SnGeO4 in P-421m, (001) surface, 12.2 Å film by DFT-PBEsol -> ionisation energy 5.88 eV
FeS in P4/nmm, sheet, 2 layers by DFT (LDA) (remark: doubtful) -> DOS within ~0.2 eV of E_F 0.541 states/eV per atom
tetragonal Pd5CdAs in P4/mmm, Zn_Pd (12-fold site), 20% Zn-doped by DFT-PBE -> DOS within ~0.4 eV of E_F 0.350 states/eV per atom
rhombohedral PbBrI in R3m, atomically thin sheet, 2 ML by DFT (r2SCAN) (remark: doubtful) -> CBM depth below vacuum 4.13 eV
CdHgBr4 in C2/m, sheet, 2 layers by PBE+D3(BJ) -> ionisation energy 6.94 eV
CdSnSb2 in R3m, (11-20) surface, 4.7 Å film by DFT-PBE -> calculated energy band gap 0.71 eV
C54 TiGe2 in Fddd, (010) surface, 10.8 Å film by WC (remark: doubtful: it includes the strain energy of another functional's geometry) -> surface energy σ 1.51 J/m2
Mg3P2 in Pn-3m by PET-OMAD-S+D3(BJ) (machine-learned potential) -> volume 20.6 A^3/atom [experiment: volume 20.75 Å³/atom (diffraction)]
tetragonal Lu2VAsO8 in I-4m2 by DFT (r2SCAN) -> volume 12.7 A^3/atom
W4Se7Te in P3m1, neutral W vacancy (site 3 of 4), 36-atom cell, from the pure elements by rev-vdW-DF2 (remark: doubtful: it includes the strain energy of another functional's geometry) -> formation energy E_f 3.16 eV
Hf3CN2 in P-3m1, neutral C vacancy, 24-atom cell by DFT-PBE -> average displacement of first-nearest-neighbor atoms away from the defect site 0.055 angstrom, greatest distance moved by any host atom 0.056 angstrom
monoclinic GePbSi2C3Sn in Cm by PET-OMAD-S (machine-learned potential) -> enthalpy of formation 0.62 eV/atom
monoclinic ScInAl2N4 in P2/m, Al_In⁰, relative to the pure elements, supercell of 32 atoms by PET-OMAD-S (machine-learned potential) -> formation energy E_f -3.03 eV
trigonal Hf2ZrC3 in P-3m1, Ta_Zr, site fraction 1/4 by DFT-PBE -> DOS within ~0.4 eV of E_F 0.166 states/eV per atom
orthorhombic Si4CSn3 in Pmm2 by DFT-PBE -> DOS within ~0.4 eV of E_F 0.135 states/eV per atom
lonsdaleite (carbon) by DFT-PBE -> volume 5.7 A^3/atom [experiment: volume 5.56 Å³/atom (diffraction)]
In2Si2O7 in C2/m, (110) surface, 5.2 Å film by DFT-PBE -> mean nearest-neighbour distance 1.734 angstrom, film thickness (nucleus to nucleus) 4.226 angstrom, shortest interatomic distance d_min 1.646 angstrom
(11-20) hexagonal YGa2 surface in P6/mmm, 12.7 Å thin film by optB88-vdW -> work function φ 4.21 eV
cubic Sn2FeTaO6 in Fm-3m by DFT-PBE (remark: not the ground state) -> magnetization M 0.50 μ_B/atom
monoclinic TiW in P21/m, N_i⁰, Ti-rich limit, 32-atom supercell by DFT (r2SCAN) -> formation energy E_f -2.85 eV
rhombohedral MgGeBr6 in R3, atomically thin sheet, 1 ML by PBE+D3(BJ) -> enthalpy of formation -1.03 eV/atom
(11-20) rhombohedral FeCo6 surface in R-3m, 3.7 Å thin film by DFT-PBEsol -> mean nearest-neighbour distance 2.304 angstrom, film thickness (nucleus to nucleus) 2.391 angstrom, shortest interatomic distance d_min 2.226 angstrom
trigonal Pb3SSeTe in P3m1 by DFT-PBE -> calculated widest gap in the density of states around E_F 0.533 eV, calculated electronic gap between occupied and empty levels 0.533 eV
cubic Cs2CdHgCl6 in Fm-3m by DFT (LDA) -> electron effective mass 0.19 m0
B3As2Sb in Imm2, (100) surface, 5.2 Å film by revPBE -> calculated energy band gap 0.00 eV
orthorhombic SnSi3O8 in Cmmm, v_O⁰ (next to 2 Si and 1 Sn), relative to the pure elements, supercell of 24 atoms by DFT-PBEsol -> formation energy E_f 4.72 eV
monoclinic Ni3Cu3Sn2 in Pm, Cd_Sn (site 2 of 2), 12.5% Cd-doped by DFT-PBEsol -> DOS within ~0.4 eV of E_F 0.527 states/eV per atom
trigonal NbMoSe3S in P3m1 by PBE+D3(BJ) -> a-axis length 3.318 angstrom, c-axis lattice parameter 12.42 angstrom, density ρ 6.419 g cm⁻³, mean nearest-neighbour distance 2.515 angstrom, S–neighbour distance averaged over the 3 closest atoms 2.453 angstrom
hexagonal close-packed palladium by BLYP -> DOS within ~0.2 eV of E_F 2.495 states/eV per atom, average Fermi velocity 2.021 10⁵ m/s
(0001) α-quartz silicon dioxide surface in P3121, 7.4 Å thin film by DFT-PBEsol (remark: doubtful: it includes the strain energy of another functional's geometry) -> surface energy σ 2.29 J/m2 [experiment: SiO2 (quartz, P3121): mean surface energy 0.78 J/m² (powder)]
rhombohedral antimony arsenide in R3m by DFT (LDA) -> maximum zone-centre vibrational frequency of the computational cell 201.6 cm^-1
cubic K4SnTe4 in P-43m, As_Te, 12.5% As-doped by DFT-PBEsol -> a-axis length 7.104 angstrom, mean nearest-neighbor distance d_NN of the dopant site 2.571 angstrom, ΔV/V (per-atom volumes) -1.439 %